We ran r2SCAN+rVV10 on tetragonal K2HF [#123] and found that its V/N is 19.7 A^3/atom.

In experiments on unstrained CuGaO2 (R-3m), the volume is 11.32 Å³/atom (diffraction). When delafossite CuGaO2 [#166] (+1.2% [0001] uniaxial strain) is calculated with DFT (PBEsol), the V/N is 11.0 A^3/atom.

In experiments on C (Fd-3m) at ambient pressure, the volume is 5.67 Å³/atom (303 K, diffraction). We ran DFT (PBE) on cubic C [#227] (under 16 GPa) and found that its V/N is 5.5 A^3/atom.

We ran SevenNet-l3i5 (machine-learned potential) on hexagonal NbP [#187] and found that its V/N is 16.1 A^3/atom.

When ZnO (P63mc) is measured, the volume is 11.80 Å³/atom (diffraction). When B3 ZnO is calculated with rigid-ion Morse (force field), the V/N is 11.7 A^3/atom.

When trigonal In2GaN3 [#164] ((0001) plane strained biaxially by +3%) is calculated with GFN1-xTB (tight binding), the V/N is 13.5 A^3/atom.

In experiments on Cd (P63/mmc) at ambient pressure, the volume is 21.59 Å³/atom (diffraction). We ran r2SCAN meta-GGA on hcp Cd (under 1 GPa) and found that its V/N is 21.5 A^3/atom.

As measured, unstrained InP (F-43m) has a volume of 25.41 Å³/atom (diffraction). We ran GFN1-xTB (tight binding) on zinc-blende InP [F-43m] (-2.25% uniaxial strain along [001]) and found that its V/N is 26.5 A^3/atom.

We ran r2SCAN meta-GGA on B2 CoAl [Pm-3m] and found that its V/N is 11.2 A^3/atom.

When PdSb2 (Pa-3) is measured, the volume is 22.51 Å³/atom (diffraction). We ran DFT (PBEsol) on pyrite-type PdSb2 and found that its V/N is 22.5 A^3/atom.

In the lab, Nb (Im-3m) shows a volume of 18.56 Å³/atom (diffraction). We ran LAK on Nb [Im-3m] and found that its V/N is 19.0 A^3/atom.

When TiTaCN [P3m1] is calculated with PET-OMat-S (machine-learned potential), the V/N is 10.5 A^3/atom.

Measurements on Y (P63/mmc) find a volume of 33.18 Å³/atom (diffraction). We ran DFT (PBEsol) on hcp Y and found that its V/N is 31.4 A^3/atom.

When tetragonal SrCd2Si2 [#139] is calculated with PET-OMAD-S (machine-learned potential), the V/N is 21.7 A^3/atom.

We ran r2SCAN meta-GGA on tetragonal ordered Si0.5Ge0.5O2 [#109] and found that its V/N is 8.6 A^3/atom.

Measurements on YPt3 (Pm-3m) find a volume of 16.84 Å³/atom (diffraction). When AuCu3-type YPt3 is calculated with DFT (PBEsol), the V/N is 16.8 A^3/atom.

We ran PET-MAD-S 1.6+D3(BJ) (machine-learned potential) on tetragonal Ga2AlSb3 [#119] and found that its V/N is 28.6 A^3/atom.

We ran MACE-MPA-0+D3(BJ) (machine-learned potential) on trigonal Ga2AlN3 [#156] ((0001) plane strained biaxially by +1%) and found that its V/N is 11.3 A^3/atom.

As measured, NaNCO (R3m) has a volume of 13.93 Å³/atom (diffraction). We ran DFT (PBE) on rhombohedral NaNCO [#160] and found that its V/N is 15.2 A^3/atom.

Experimentally, BN (F-43m) at ambient pressure has a volume of 5.91 Å³/atom (diffraction). We ran GFN1-xTB (tight binding) on BN [F-43m] (at 4 GPa) and found that its V/N is 5.8 A^3/atom.

We ran SevenNet-0 (machine-learned potential) on AlBN2 [R3m] (-1.6% biaxial strain in the (0001) plane) and found that its V/N is 8.0 A^3/atom.

We ran AM05 on CsBr2F [P4/mmm] and found that its V/N is 33.7 A^3/atom.

We ran DFT-LDA on TaSi3C4 [P3m1] and found that its V/N is 11.1 A^3/atom.

As measured, MgTe (P63mc) has a volume of 32.42 Å³/atom (diffraction). When cubic MgTe [#216] is calculated with DFT (PBEsol), the V/N is 33.4 A^3/atom.